First-principles data

RbYS2 [R-3m] / DFT-r2SCAN / calculated minimum direct band gap: 3.348 eV
W-Ir-Pt compound W2IrPt [Pmm2] / DFT-r2SCAN / lowest optical phonon frequency at Γ (imaginary shown as negative): 103.3 cm-1
AlBN2 [R3m], (0001) in-plane biaxial strain of +1.6% / DFT-PBEsol / mean atomic volume: 8 A^3/atom
half-Heusler ScNiSb [F-43m], (111) in-plane biaxial strain of +0.5% / DFT-HSE06 / calculated minimum direct band gap: 1.622 eV
vacancy-ordered double perovskite rubidium hexachlorostannate [Fm-3m] / DFT-PBEsol / mean atomic volume: 29 A^3/atom [experiment: volume 28.94 Å³/atom (diffraction)]
ordered Mg0.5Zn0.5O [R3m], +2.25% strain along the [11-20] axis, no transverse cell relaxation / rigid-ion Morse (force field) / strain energy per atom: 3.704 meV atom⁻¹ / uniaxial stress (tension positive): 4.366 GPa
Na-Zn compound Na2Zn [I4/mcm], lattice fixed to that of Na2Au / DFT-PBEsol / ab-plane electron-phonon resistivity at 300 K: 18.22 uOhm cm / phonon-limited electrical resistivity ρc at 300 K: 6.575 uOhm cm / dimensionless electron–phonon coupling λel-ph: 0.435 / electron MFP at 300 K: 10.56 nm
rock-salt calcium sulfide / r2SCANh / calculated Eg: 3.4 eV [experiment: band gap 4.43 eV]
quartz (silica) [P3121] / DFT (LDA) / average electron effective mass: 0.60 m0 [experiment: SiO2 (amorphous): electron mass 0.5 m_e (film, tunnelling effective mass, thermally grown thin oxide, Fowler-Nordheim tunnelling)]
InAl2SbAs2 [I-4m2] / DFT-PBEsol / calculated Eg: 0.6 eV
iridium disulfide (IrS2) [P42/mnm] / DFT-PBEsol / DOS within ~0.2 eV of EF: 0.932 states/eV per atom
fcc palladium / DFT-PBEsol / lattice constant a: 3.873 Å / ρ: 12.17 g/cc / ⟨dNN⟩: 2.738 Å / average distance from Pd to its 12 nearest neighbors: 2.738 Å [experiment: a = 3.89 Å (fcc, 298 K), density 12 g/cm³ (cubic, 293 K)]
zinc-blende gallium phosphide, -2.25% biaxial (001) strain at constant perpendicular cell length / PBE+D3(BJ) / directionally averaged hole effective mass (harmonic mean): 0.227 m0 [experiment: unstrained GaP (sphalerite, F-43m): hole mass 0.67 m_e]
MgZn2S2Te [P3m1] / DFT-r2SCAN / average electron effective mass: 0.20 m0
dolomite CaMgC2O6 [R-3], -3% biaxial strain in the (0001) plane / DFT-PBEsol (remark: doubtful) / average electron effective mass: 1.73 m0
CsCdH3 [Pm-3m] / SevenNet-l3i5 (machine-learned potential) / mean atomic volume: 16 A^3/atom